half-Heusler yttrium platinum antimonide (temperature: 300) was studied in DFT (r2SCAN), where its r2SCAN-BTE phonon thermal conductivity at room temperature, maximised over all directions equals 4.18 W m-1 K-1, its κL (avg., isotopically pure, 300 K, r2SCAN-BTE) equals 4.20 W m-1 K-1, its 4-phonon to total scattering rate ratio for heat-carrying modes (phonon BTE, r2SCAN, 300 K) equals 6.7 %, its cutoff MFP giving half of the total lattice thermal conductivity at room temperature by the BTE with the r2SCAN meta-GGA equals 33.1 nm, its lattice contribution to the thermal conductivity along a at room temperature (Boltzmann transport, r2SCAN functional) equals 4.18 W m-1 K-1 and its κph(300 K) parallel to b from the Peierls–Boltzmann equation at the r²SCAN level equals 4.18 W m-1 K-1.
Experimentally, In5As3P2 (alloy, F-43m) has a band gap of 0.79 eV (film, 77 K, photoluminescence). Within r2SCAN+rVV10, In5As3P2 [C2] is found to have a calculated band gap of 0.5 eV.
Within r2SCAN+rVV10, HfTe3 (hafnium tritelluride) [P2_1/m] is found to have a current spin polarization P (majority minus minority) of 0.00 %, a root-mean-square band velocity at EF of 6.90 10⁵ m/s, a minimum plasma frequency over all directions of 0.79 eV, a ρλ product of 30.1 10⁻¹⁶ Ω m², a product of bulk resistivity and mean free path along the most favourable axis of 13.7 10⁻¹⁶ Ω m² and a ρλ along the worst axis of 320.5 10⁻¹⁶ Ω m².
Within G0W0 with spin-orbit coupling, BaSr2Be4Si4B4O21 [Pmn2_1] is found to have a calculated band gap of 9.5 eV.
Within Boltzmann equation in r2SCAN, lithium niobite (LiNbO2) is found to have a r2SCAN BTE coherent share of κ_lat at room temperature of 1.00 %, a ratio of largest to smallest principal lattice thermal conductivity at room temperature from the phonon Boltzmann equation at the r²SCAN level of 5.21, a lowest directional κL at room temperature (r2SCAN, phonon BTE) of 5.34 W m-1 K-1, an average relative linewidth ⟨Γ/ω⟩ at room temperature from the r2SCAN phonon Boltzmann equation of 1.50 % and an orientationally averaged κ_lat at room temperature from r2SCAN of 20.3 W m-1 K-1.
Within r2SCAN+rVV10, Be5ZnAs2Se3 [C222_1] is found to have a magnetization M of 0.0 μB per atom.
BeGaBO4 [R-3] was studied in DFT (r2SCAN), where its percentage of the positive CTE contribution offset by negative-Grüneisen modes at room temperature (r2SCAN) equals 15 % and its mean linear thermal expansion coefficient at room temperature within the full quasi-harmonic approximation (r2SCAN) equals 3.0 10⁻⁶/K.
RbMoBr4 (rubidium molybdenum bromide) [P2_1/c] was studied in DFT (r2SCAN), where its bulk elastic modulus equals 11 GPa.